Calculated properties

| formula | space group | case | observed | functional | remark | result |
|---|---|---|---|---|---|---|
| hcp Hf | - | - | bulk modulus = 109 GPa (hcp, polycrystal, 298 K) | PET-OMat, Reuss's bound at 300 K, on a structure that the potential relaxed and DFT didn't | - | bulk modulus 103 GPa |
| Rh2S3 | Pbcn | - | volume = 15.54 Å³/atom (diffraction) | BEEF-vdW | - | atomic volume 16 Å3/atom |
| trigonal Zn$_{3}$In$_{2}$S$_{6}$ | P3m1, No. 156 | on the r2SCAN+rVV10 structure | band gap = 2.8 eV (optical absorption) | DD-RSH-CAM with spin-orbit coupling | - | calculated electronic band gap 1.1 eV |
| beta-UO$_{3}$ | P2$_{1}$, No. 4 | - | band gap = 2.17 eV (experimental value quoted from Idriss) | DFT (PBE) | - | calculated direct gap E$_{g}$^dir 1.52 eV |
| monoclinic ZrS$_{3}$ | P2$_{1}$/m, No. 11 | - | a = 5.111, b = 3.618, c = 8.973 Å (powder XRD at room temperature, on the paper's own axes) | optB88-vdW | - | lattice parameter along the a axis 5.168 Å; unit cell dimension b 3.646 Å; unit-cell parameter c 9.055 Å; β 97.05 deg |
| monoclinic Ca$_{2}$AlNbO$_{6}$ | P2$_{1}$/c, No. 14 | - | - | r2SCAN0 | of the electrons alone, at long wavelengths | RI 1.95; refractive index anisotropy (Δn) 0.0115 |
| tetragonal CeB$_{4}$ | P4/mbm, No. 127 | - | - | r2SCAN meta-GGA | - | magnetic moment 0.0 Bohr magnetons per atom |
| wurtzite CdS | - | - | zone-centre TO phonon = 242 cm⁻¹ (wurtzite, E1) | RPBE | the highest polar mode's | zone-center transverse-optic mode frequency ω$_{TO}$ 205 cm⁻¹ |
| orthorhombic Rh$_{2}$Si | Pnma, No. 62 | - | a = 5.41, b = 3.93, c = 7.38 Å (X-ray diffraction, on the paper's own axes) | r2SCANh | - | lattice parameter along the a axis 5.424 Å; unit cell dimension b 3.924 Å; unit-cell parameter c 7.322 Å |
| cubic CuAl$_{2}$O$_{4}$ | Fd$\bar{3}$m, No. 227 | - | - | LAK | - | calculated direct gap E$_{g}$^dir 0.31 eV |
| tetragonal CaWO$_{4}$ | I4$_{1}$/a, No. 88 | on the r2SCAN structure | refractive index = 1.92 (scheelite, at 589 nm, mean index), size of the birefringence = 0.017 (scheelite, at 589 nm) | HSE06 hybrid DFT | on the structure from r²SCAN, of the electrons alone, at long wavelengths | RI 1.86; refractive index anisotropy (Δn) 0.0110 |
| wurtzite-derived Zn$_{2}$PN$_{3}$ | - | - | band gap = 3.8 eV (powder, 295 K, diffuse reflectance) | revTPSS | - | calculated electronic band gap 2.5 eV |